DFT (PBE) run on ordered W0.5Mo0.5O3 (Pmma), (100) in-plane biaxial strain of +1% finished: calculated smallest direct gap = 0.184 eV
PBE0 run on ZnSnAs2 (P-4m2) finished: calculated smallest direct gap = 1.042 eV; vs experiment: ZnSnAs2 (I-42d): band gap = 0.7 eV (polycrystal, thermal gap from Arrhenius slope of high-temperature conductivity)
DFT (PBE) run on O4PbSi (Cmmm) (remark: doubtful: the gap is so narrow that the bands may be crossed or inverted) finished: calculated smallest direct gap = 0.452 eV
r2SCAN0+D4 run on HgZnSeTe (R3m) finished: calculated smallest direct gap = 1.308 eV
LDA+U run on Mn2O5Sr2 (Pbam), alternating spin-up and spin-down (100) planes finished: calculated smallest direct gap = 1.434 eV
HSE06 hybrid DFT run on ordered Ge0.5Sn0.5S0.5Se0.5 (R3m), (0001) in-plane biaxial strain of +2% finished: calculated smallest direct gap = 0.319 eV
DFT (PBE) run on CdPbSSe (R3m) finished: calculated smallest direct gap = 0.940 eV
PBE0@PBE run on spinel cadmium aluminate finished: calculated smallest direct gap = 4.959 eV
GFN1-xTB (tight binding) run on ordered W0.5Mo0.5Se2 (P-3m1), (0001) in-plane biaxial strain of -1.5% (remark: doubtful: it relaxed to a cell whose proportions differ from the given one's by over 8%) finished: calculated smallest direct gap = 1.384 eV; vs experiment: unstrained W0.5Mo0.5Se2 (alloy, P63/mmc): smallest direct gap = 1.6 eV (80 K, reflectance)
r2SCAN0 run on BiCl (C2/m) finished: calculated smallest direct gap = 1.883 eV
HSE06 hybrid DFT run on ordered Hf0.5Ti0.5AsBr, 2D sheet finished: calculated smallest direct gap = 2.121 eV
HSE06@PBE run on wurtzite boron phosphide, +2% (0001) biaxial strain, out-of-plane dimension fixed finished: calculated smallest direct gap = 3.474 eV; vs experiment: BP (F-43m): smallest direct gap = 4.25 eV (film, photo- and electroreflectance)
GW (G0W0@PBE) run on AsGa3P2 (P3m1), (0001) in-plane biaxial strain of +0.8% finished: calculated smallest direct gap = 1.715 eV
DFT (PBE) run on Zn4S3Se (P3m1), at 4.5 GPa finished: calculated smallest direct gap = 1.853 eV
HSE03 run on BaBi2Te4, 2D sheet finished: calculated smallest direct gap = 1.796 eV
HSE06@PBE run on cubic CsPbF3 (Pm-3m), +1.5% biaxial strain in the (001) plane finished: calculated smallest direct gap = 3.750 eV
HSE06@PBE run on barium selenide (BaSe) (Fm-3m), cell parameters taken from BaS finished: calculated smallest direct gap = 2.821 eV; vs experiment: unstrained BaSe (NaCl type, Fm-3m): smallest direct gap = 3.66 eV (single crystal, 2 K, direct gap at X point)
HSE06 hybrid DFT run on ordered Cd0.5Zn0.5Se0.25Te0.75 (R3m) finished: calculated smallest direct gap = 1.295 eV
HSE06 hybrid DFT run on Li2O6SbV (R-3), cell parameters taken from Li2SbNbO6 finished: calculated smallest direct gap = 3.010 eV
HSE06@PBE run on SSeZr, 2D sheet finished: calculated smallest direct gap = 1.569 eV
GW (G0W0@PBE) run on wurtzite ZnS (P63mc) finished: calculated smallest direct gap = 3.405 eV; vs experiment: band gap = 3.91 eV (2H, 2 K, gap at Gamma)
AM05 run on Li2TiMoO6 (R3), on the lattice of Li2ZrMoO6 finished: calculated smallest direct gap = 3.049 eV
DFT (PBE) run on LiSbO2 (Pmma) finished: calculated smallest direct gap = 2.129 eV
HSE06@PBE run on barium selenate (BaSeO4) (F-43m) finished: calculated smallest direct gap = 5.311 eV